Formula, Symmetry, System, Theory, Remark, Result, experimental value
Sn2Ag3Si3P6, I-43m, -, DFT-r2SCAN, -, volume 20.1 A^3/atom, volume 19.60 Å³/atom (diffraction)
Hf3TaBe4Ge4, P-3m1, (01-12) surface, DFT-r2SCAN, -, γ_surf 1.64 J m-2, -
α-cupric molybdate, -, temperature: 200, Boltzmann equation in the hybrid HSE06, -, "average phonon linewidth-to-frequency ratio at 200 K from the Boltzmann transport equation with HSE06 3.54 %; κC/(κP + κC) at 200 K (phonon BTE, HSE06) 23.91 %", -
IrRu2ReSi6, Pbcn, -, DFT-r2SCAN, -, bulk elastic modulus 214 GPa, -
Ti3Sn, Cmcm, -, "r2SCAN, from the Fermi surface", -, directionally averaged Drude plasma energy 1.76 eV, -
BaZnBO3F, P-6, -, DFT-PBEsol, -, shear modulus 31 GPa; E-modulus 84 GPa, -
Be15Pd2Li, P-6m2, -, DFT-r2SCAN, -, volume 9.1 A^3/atom, -
AlBeMgAgTe4(102) surface, I-4, -, DFT-r2SCAN, -, γ_surf 0.37 J m-2, -
Ga2ZnGeAs4, I-42m, carriers: both, "PBEsol, with HSE06's band energies", not converged, "electron mobility perpendicular to the c axis in a tetragonal, trigonal or hexagonal crystal 9300 cm² V⁻¹ s⁻¹; n-type weighted mobility μn(md*/m0)^(3/2) 240 cm² V⁻¹ s⁻¹; electron momentum scattering time 500 fs; ambipolar carrier mobility 1127 cm² V⁻¹ s⁻¹", -
Ti2DyLaO5S2, I4mm, -, r2SCANh, -, E_f -3.23 eV atom⁻¹, -
SnTi3O8, Immm, -, DFT-HSE06, -, theoretical electronic band gap 3.44 eV, -
SrZnSn2O6, R3, -, DFT-HSE06, -, theoretical electronic band gap 3.48 eV, -
digold sulfide (Au2S), Pn-3m, -, r2SCAN+rVV10, -, volume 24.1 A^3/atom, volume 21.09 Å³/atom (diffraction)
zincblende beryllium selenide, -, "temperature: 300, mass of: Be, mass: 22.2", "Boltzmann equation in r2SCAN, with Be's mass set to 22.2", -, "coherence fraction κC/(κP + κC) at room temperature from r2SCAN BTE calculations with one element's mass modified 0.58 %; Γ_4ph/Γ_total of heat-carrying phonons at room temperature (r2SCAN, BTE, mass of one element changed) 6.8 %; Λ50 at room temperature (phonon BTE, r2SCAN, mass of one element changed) 161.7 nm; lattice thermal conductivity along the a axis at room temperature from the Boltzmann transport equation in r2SCAN with the atomic mass of one element changed 67.32 W m-1 K-1; κL along b at room temperature (r2SCAN, phonon BTE, modified mass for one element) 67.32 W m-1 K-1; r²SCAN Boltzmann transport lattice thermal conductivity κ_lat along c at room temperature with an artificial mass for one element 67.32 W m-1 K-1", -
VY2O5, C2/c, -, r2SCAN+DMFT at 600 K with no U on the anions, -, photon energy at α = 5 × 10⁴ cm⁻¹ for an insulator in DMFT 4.1 eV; DMFT solar absorptance of a 200 nm film 23 %; α_DMFT(λ = 633 nm) 2.3 per μm; DMFT-calculated reflectivity R at λ = 633 nm 13 %, -
terbium orthoniobate (TbNbO4), P2/c, -, DFT-r2SCAN, 4f moments left out, net magnetic moment μ 0.00 μ_B/atom, -
TaDy2LiO6, P2_1/c, -, r2SCAN+rVV10, 4f moments left out, net magnetic moment μ 0.00 μ_B/atom, -
Cs4BaSr3Sb3AsO12, P3, -, DFT-r2SCAN, -, D_calc 4.85 g/cc, -
ZrScH6, Pm-3, -, DFT-r2SCAN, -, theoretical electronic band gap 0.00 eV, -
Be4AgCu5, P4mm, spin-orbit: if heavy, r2SCAN with the coupling to phonons, -, "linear specific heat coefficient γel (r2SCAN, incl. any SOC correction) 7.05 mJ/(mol K²)", -
CdCuSi3Sb5, P1, temperature: 300, "Boltzmann equation in PET-MAD, on a structure that the potential relaxed and DFT didn't", -, "relative weight of the Wigner coherence term in κ_lat at room temperature (BTE with an ML interatomic potential) 0.54 %; four-phonon scattering fraction for heat-carrying phonons at room temperature (BTE, MLIP) 10.7 %; phonon mean free path at which the normalized cumulative κL reaches 0.5 (BTE with an MLFF, T = 300 K) 259.8 nm; κ_lat (a axis, 300 K, MLIP-BTE) 9.62 W m-1 K-1; κ_lat along the b axis at room temperature from the phonon Boltzmann equation with a machine-learned potential 9.03 W m-1 K-1; phonon thermal conductivity along the c axis at room temperature from the BTE with an ML potential 9.04 W m-1 K-1", -
Rh2P, Fm-3m, start: PBEsol, G₀W₀@PBEsol, -, PBEsol+G0W0 quasiparticle lifetime of electrons 2 eV above the Fermi level 11.2 fs; electron inelastic mean free path at 2 eV (G0W0 on top of PBEsol) 6.9 nm; inelastic lifetime τ of 2 eV holes from PBEsol-based G0W0 6.0 fs; hole inelastic mean free path at 2 eV (G0W0 on top of PBEsol) 2.0 nm; electron inelastic mean free path at 5 eV (G0W0 on top of PBEsol) 2.3 nm, -
LaP3N6, Pbca, -, DFT-r2SCAN, -, net magnetic moment μ 0.00 μ_B/atom, -
Y4GaN3, P63/mmc, -, DFT-r2SCAN, -, shear modulus 84 GPa; E-modulus 206 GPa, -
Ga2SnGe5, P-42m, spin-orbit: if heavy, "Eliashberg theory (on r2SCAN's linear response, with PBEsol's spin-orbit correction)", -, "isotropic Eliashberg Tc 1.9 K; anisotropic Eliashberg Tc (r2SCAN, with any spin-orbit correction) 1.9 K; electron-phonon coupling strength 0.63; α²F-weighted log-average phonon energy from r2SCAN, including any correction for SOC 10.9 meV; linear specific heat coefficient γel (r2SCAN, incl. any SOC correction) 12.69 mJ/(mol K²); defect-free London length λL calculated with r2SCAN, including the spin-orbit correction if any 55 nm", -
MgSeS, R3m, -, HSE06+D3, -, theoretical direct gap Eg^dir 1.44 eV; D_calc 3.48 g/cc; formation energy with respect to competing phases 214 meV atom⁻¹, -
Ti8N7, Fm-3m, -, DFT-r2SCAN, -, E_f -1.86 eV atom⁻¹, -
RbKPdP2, Cmc21, (010) surface, r2SCAN+rVV10, -, workfunction 1.51 eV, -
cobalt(IV) oxide (CoO2), Pnma, (210) surface, DFT-r2SCAN, -, γ_surf 0.94 J m-2, -
Ta2HfN2, R-3m, -, DFT-r2SCAN, -, shear modulus 89 GPa; E-modulus 241 GPa, -
Na4Pd2O, I4/mmm, -, DFT-r2SCAN, -, "ρph(300 K) along the best-conducting direction (r2SCAN, SOC-corrected where applicable) 6.32 μΩ cm", -
Al2GaP3, R3m, "temperature: 300, grain: 20", Boltzmann equation in r2SCAN+rVV10, -, "BTE-calculated mean phonon thermal conductivity κph at room temperature using the r²SCAN functional 52.80 W m-1 K-1; lattice thermal conductivity along the least conductive direction at room temperature (BTE, r2SCAN) 37.73 W m-1 K-1; κph anisotropy ratio (max/min, 300 K, r2SCAN-BTE) 1.60; mean relative phonon linewidth at room temperature (BTE, r2SCAN) 0.46 %; proportion of κL due to wave-like phonon tunnelling at room temperature (Boltzmann equation, r2SCAN) 0.17 %; r²SCAN+rVV10 κl,avg at room temperature and grain size d = 20 nm 7.7 W m-1 K-1", -